Computed values

With DFT-r2SCAN, we obtain for Co$_4$InGe$_6$ (I$\bar{4}$2m) a V/N of 14.9 Å³/atom.
Calculations on Zn4Ti5SiO16 (Cm) with r²SCANh yield a V/N of 10.5 Å³/atom.
Calculations on Pd6PtZn2 (P42/mnm) with DFT-r2SCAN yield a V/N of 14.6 Å³/atom.
With r²SCANh, we obtain for Ge$_2$Te$_3$ (P$\bar{3}$1m) a V/N of 30.7 Å³/atom.
Calculations on Al$_2$CS (Pna2$_1$) with DFT-r2SCAN yield a V/N of 15.2 Å³/atom.
Calculations on Ta$_5$NbC$_4$ (C2/m) with DFT-r2SCAN yield a V/N of 12.9 Å³/atom.
With r²SCAN+rVV10, we obtain for ReTe2 (P-1) a V/N of 26.1 Å³/atom.
Calculations on Sn$_2$Te$_5$ (C2/m) with DFT-r2SCAN yield a V/N of 36.9 Å³/atom.
Calculations on Nb5Cu4Si4 (I4/m) with DFT (LDA) yield a V/N of 13.8 Å³/atom. In the lab, Nb5Cu4Si4 (I4/m) shows a volume of 14.38 Å³/atom (diffraction).
With r²SCAN+rVV10, we obtain for HoBiSe3 (R3m) a V/N of 28.2 Å³/atom.
Calculations on trirutile copper(II) tantalate with DFT-r2SCAN yield a V/N of 11.3 Å³/atom.
Calculations on Pt$_8$Ga$_7$Sn$_8$Sb (F$\bar{4}$3m) with DFT-r2SCAN yield a V/N of 20.3 Å³/atom.
With r²SCAN+rVV10, we obtain for bismuth niobate (I4$_1$/a) a V/N of 13.2 Å³/atom. When BiNbO4 (P-1) is measured, the volume is 13.55 Å³/atom (diffraction).
Calculations on Zr5Se4 (I4/m) with DFT-r2SCAN yield a V/N of 22.2 Å³/atom.
Calculations on BaSr3Ti4O12 (I4mm) with DFT-HSE06 yield a V/N of 12.1 Å³/atom.
Calculations on 10H-silicon carbide (P3m1) with DFT-r2SCAN yield a V/N of 10.3 Å³/atom. Experiment gives it a volume of 10.34 Å³/atom (diffraction).
With r²SCAN+rVV10, we obtain for Ac$_4$InTe$_3$ (Pm$\bar{3}$m) a V/N of 37.9 Å³/atom.
Calculations on ZrTiAs (Pnma) with r²SCAN+rVV10 yield a V/N of 17.6 Å³/atom.
Calculations on Mg2RhIn5 (P4/mmm) with DFT-r2SCAN yield a V/N of 22.0 Å³/atom.
Calculations on Ti$_6$AuGa (Pm$\bar{3}$) with r²SCAN+rVV10 yield a V/N of 16.2 Å³/atom.
Calculations on PtCrSbO6 (P42nm) with DFT-HSE06 yield a V/N of 10.7 Å³/atom.
Calculations on Cs$_2$GeSe$_4$ (C2/m) with r²SCAN+rVV10 yield a V/N of 35.6 Å³/atom.
Calculations on HgCdSbBr (Pmma) with r²SCAN+rVV10 yield a V/N of 34.2 Å³/atom.
Calculations on scandium selenite (P6$_3$/m) with r²SCAN+rVV10 yield a V/N of 15.2 Å³/atom. In experiments on Sc2(SeO3)3 (P63/m), the volume is 15.68 Å³/atom (diffraction).